Crystal  Symmetry  Case  observed  Theory  Remark  E$_{vac}$ − E$_{CBM}$ [eV]
In5GaTe2Se4  Cm  sheet, 2 layers  -  DFT (LDA)  doubtful  4.85
B3 aluminum monophosphide (110) surface  -  7.7 Å thick film  -  DFT (PBEsol)  -  4.46
ZnTiO$_2$Cl$_2$  -  S substituting for Cl (next to 2 Ti) in a sheet, substitution level 1/8  -  DFT (PBEsol)  doubtful  6.88
cadmium dichloride (CdCl$_2$)  No. 166  2D sheet, 1 ML  -  DFT (LDA)  -  4.40
GaAl2AsSb2  P3m1  (11-20) surface, 8.6 Å film  -  DFT (r2SCAN)  -  4.04
zirconium(IV) oxide (ZrO$_2$)  -  film, in (001) orientation,, thickness of about 14 Å, with substitution of the outermost O by Se  -  DFT (LDA)  -  4.84
orthorhombic germanium(II) sulfide  -  2D sheet, 3-layer  GeS (Pnma): electron affinity = 4.11 eV (photoemission ionisation energy minus band gap)  DFT (r2SCAN)  -  3.54
SrTe  -  (001) film, about 13 Å thick, with Ba for the outermost Sr  -  PW91  -  2.12
InGaAlAs$_3$  -  film, in (11$\bar{2}$0) orientation,, ~8 Å thick, indexed on the ordered crystal's axes  -  DFT (PBE)  -  3.86
Ga$_2$PSb (11$\bar{2}$0) surface  No. 160  6.2 Å thick film  -  vdW-DF  -  4.61
SrAl2Si2  P-3m1  (11-20) surface, 4.2 Å film  -  DFT (PBE)  -  3.37
Si$_3$C$_2$Ge (110) surface  No. 20  4.6 Å thick film  -  DFT (PBE)  -  4.18
GaBP$_2$ (11$\bar{2}$0) surface  No. 160  7.1 Å thick film  -  DFT (PBEsol)  -  4.65
beta-zinc pyrovanadate (110) surface  -  10.1 Å thick film  -  hybrid DFT (HSE06)  -  4.84
GaAl$_4$As$_5$ (010) surface  No. 8  8.0 Å thick film  -  HSE06@PBE  -  3.85
InAl$_2$As$_3$ (11$\bar{2}$0) surface  No. 156  8.3 Å thick film  -  SCAN  -  4.00
TiGe$_2$O$_6$ (001) surface  No. 5  11.7 Å thick film  -  DFT (PBE)  -  4.22
WMoO$_6$  No. 26  2D sheet, 1 ML  -  optB86b-vdW  doubtful  7.10
LuAgSe$_2$ (001) surface  No. 19  6.7 Å thick film  -  DFT (r2SCAN)  -  3.78
beta-trisilicon tetranitride (0001) surface  -  5.8 Å thick film  Si3N4 (amorphous): electron affinity = 2.1 eV  r2SCAN+D3(BJ)  -  3.55
hafnium(IV) silicate (HfSiO$_4$)  No. 186  (10$\bar{1}$0) facet, 5.1 Å thick film  -  DFT (PBE)  -  3.13
NaSbSSe (11$\bar{2}$0) surface  No. 160  6.1 Å thick film  -  HSE06@PBE  -  3.84
SnSi$_2$Ge$_3$ (11$\bar{2}$0) surface  No. 156  4.1 Å slab, dangling bonds saturated with H  -  DFT (PBEsol)  -  3.01
LaAlTe$_3$ (100) surface  No. 119  4.4 Å thick film  -  PBE+D3(BJ)  -  4.21
GeSi$_4$ (001) surface  No. 12  8.3 Å slab, dangling bonds saturated with H  -  rSCAN  -  3.53
BiSbTe$_3$  No. 11  2D sheet, 1 ML  -  PBE+D3(BJ)  -  4.24
CdHgSSe (11$\bar{2}$0) surface  No. 160  6.3 Å thick film  -  HSEsol  -  4.04
Hf2N2ClBr  R3m  sheet, 3 layers  -  r2SCAN+rVV10  doubtful  4.16
tin(II) oxide (SnO)  No. 31  2D sheet, 1 ML  SnO (P4/nmm): electron affinity = 3.8 eV (printed film about 4 nm thick, UPS)  PBE+D3(BJ)  -  2.85
GeSb2S2Te2  -  neutral S-on-Te antisite (next to 3 Sb) in a sheet, 28-atom cell  -  DFT (PBEsol)  doubtful  5.10
BeTe  F-43m  (110) surface, 11.9 Å film  -  DFT (LDA)  -  3.77
TiSn$_2$S$_6$  No. 12  2D sheet, 1 ML  -  DFT (LDA)  -  6.08